DFT results

crystal, space group, functional, remark, formation energy from the elements [eV/atom], experiment
BiSbSeTe2, R3m, PBEsol+D3(BJ)+SOC, doubtful: it includes the strain energy of another functional's geometry, -0.2, -
Na3Bi, Fm-3m, PBEsol, -, -0.4, "Na3Bi (P63/mmc): formation enthalpy = -180 kJ/mol, or -0.46 eV/atom (powder, experimental enthalpy quoted from thermochemical tables)"